Simulation summary

## hcp Cd, (0001) face, d_slab = 13.2 Å
PET-MAD-S 1.6 (machine-learned potential) results
surface formation energy: 0.4 J/m²
measured: Cd (phase not stated): mean surface energy = 0.67 J/m² (573 K)

## trigonal SrInAs (P3m1, trigonal)
BLYP+D3 results
bulk modulus B: 35 GPa

## alpha-Ta, (1 1 1) face, d_slab = 13.3 Å
DFT-PBEsol results
E_vac − E_F: 3.9 eV
measured: work function = 4 eV (single crystal, (111) face, linear temperature fit extrapolated to 0 K, thermionic emission)

## trigonal ScGe2SbTe5 (P3m1, trigonal), In at the Ge position (site 1 of 2), 1 in every 8 substituted
rVV10 results
a: 4.292 Å
length of lattice vector c: 17.35 Å
avg. dopant–NN distance (6 neighbors): 3.140 Å
volume change per atom: 0.792 %

## FeB-type LaSi, (0 0 1) face, d_slab = 8.9 Å
DFT (LDA) results
N(E) within ~0.2 eV of E_F: 0.971 states/eV per atom

## rhombohedral HfTa3C4 (R-3m, rhombohedral), P at the C position (next to 2 Hf and 4 Ta), +3% (111) epitaxial strain, dopant fraction 1/16
DFT-PBE results
a: 6.574 Å
length of lattice vector c: 7.779 Å
avg. dopant–NN distance (6 neighbors): 2.454 Å
volume change per atom: 1.557 %

## antifluorite Li2S (Fm-3m), Cl substituting for S, 12.5% Cl
DFT-r2SCAN results
remark: doubtful
net spin magnetic moment per cell: 0.000 μB
maximum local spin moment: 0.000 μB

## Sn2Si2Ge3C (Cm), (010) surface, 5.8 Å film
DFT-PBE results
remark: doubtful
N(E) within ~0.2 eV of E_F: 0.295 states/eV per atom

## Ga3AlP2As2 (R3m), (11-20) surface, 7.9 Å film
DFT-PBEsol results
electron affinity: 4.2 eV

## monoclinic Ge13Si3 (Cm, monoclinic)
revPBE results
theoretical largest energy gap near the Fermi level: 0.238 eV
theoretical HOMO-LUMO gap: 0.238 eV

## trigonal GaAl2PAs2 (P3m1, trigonal), (11-20) face, d_slab = 4.0 Å
PBE+D3(BJ) results
electron affinity: 3.7 eV

## rhombohedral MgCdZn2S4 (R3m, rhombohedral), (11-20) face, d_slab = 5.9 Å
PET-OMAD-S (machine-learned potential) results
surface formation energy: 0.5 J/m²

## tetragonal Zr3GeO8 (I-42m, tetragonal)
r2SCANh results
theoretical largest energy gap near the Fermi level: 5.563 eV
theoretical HOMO-LUMO gap: 5.563 eV

## dolerophanite (Cu2SO5)
DFT-PBE results
volume per atom: 13 Å³ per atom
measured: volume = 11.94 Å³/atom (diffraction)

## triclinic SnSiGeO6 (P1, triclinic), neutral missing O atom (site 6 of 6), 27-site supercell, all Δμ = 0 relative to the elemental phases
WC results
remark: doubtful: it includes the strain energy of another functional's geometry
E_f: 3.4 eV

## trigonal In2AlP2Sb (P-3m1, trigonal), (11-20) face, d_slab = 5.7 Å
PET-MAD-S 1.6 (machine-learned potential) results
surface formation energy: 0.6 J/m²

## cubic Li4Al3GaC4 (P-43m, cubic)
DFT (LDA) results
volume per atom: 9 Å³ per atom

## rutile GeO2 (P42/mnm, tetragonal), (1 0 0) face, d_slab = 6.6 Å
HSE06@PBE results
ionization potential (IP): 9.8 eV

## rhombohedral GaS (R-3m, rhombohedral), freestanding sheet, 2-layer-thick film
DFT-HSE06 results
electron affinity: 3.6 eV

## orthorhombic ZrSnSi2O8 (Immm, orthorhombic)
DFT-PBE results
reciprocal of the direction-averaged inverse hole effective mass: 1.657 m_0
Voigt–Reuss–Hill shear modulus: 118.3 GPa
E_Hill: 302.1 GPa
highest Γ-point phonon frequency of the simulation cell: 832.2 1/cm
formation energy referenced to the Cmmm phases of SnSiO4 and ZrSiO4: 7.624 meV atom⁻¹

## Ca3BN3 (P4/mmm), (110) surface, 7.6 Å film
HSE06@PBE results
ionization potential (IP): 3.7 eV

## CaGe2O5 (P-1)
DFT-PBE results
volume per atom: 12 Å³ per atom
measured: volume = 11.35 Å³/atom (diffraction)

## Cd4S3Se (P3m1)
DFT-r2SCAN results
volume per atom: 26 Å³ per atom

## tetragonal IrPdGe (P4/nmm, tetragonal)
PET-MAD-S 1.6 (machine-learned potential) results
volume per atom: 16 Å³ per atom

## monoclinic TiCrCl6 (C2, monoclinic), freestanding sheet, 1-layer-thick film
rev-vdW-DF2 results
magnetic moment: 0.5 μB/atom

## orthorhombic VTaNbC3 (Imm2, orthorhombic), (0 1 0) face, d_slab = 4.4 Å
DFT-PBEsol results
N(E) within ~0.2 eV of E_F: 0.438 states/eV per atom

## tetragonal Ti3NbN4 (I4/mmm, tetragonal), (1 0 0) face, d_slab = 10.7 Å
optB88-vdW results
N(E) within ~0.2 eV of E_F: 0.444 states/eV per atom

## ZnSnSb2, (110) thin film, approx. thickness 9 Å, P instead of the outermost Sb
DFT-PBE results
ionization potential (IP): 4.7 eV

## cubic LiAlH4 (P-43m, cubic), (1 1 0) face, d_slab = 14.2 Å
DFT-PBEsol results
surface formation energy: 0.2 J/m²

## sulvanite-type Cu3VSe4, Co at the Cu position, 1 in every 12 substituted
DFT-PBEsol results
a: 5.507 Å
avg. dopant–NN distance (4 neighbors): 2.313 Å
volume change per atom: -0.622 %

## monoclinic SnGeSe3S (Pm, monoclinic)
PBE+D3(BJ) results
ρ: 5.542 g/cm³
nearest-neighbor distance averaged over all atoms: 2.555 Å
a: 5.883 Å
unit-cell parameter b: 3.676 Å
length of lattice vector c: 6.379 Å
β angle of the conventional unit cell: 90.78 °

## Ga2AlAs2Sb (P3m1), neutral Al interstitial, 24-atom cell, from the pure elements
PBEsol+D3(BJ) results
remark: doubtful: it includes the strain energy of another functional's geometry
E_f: 1.5 eV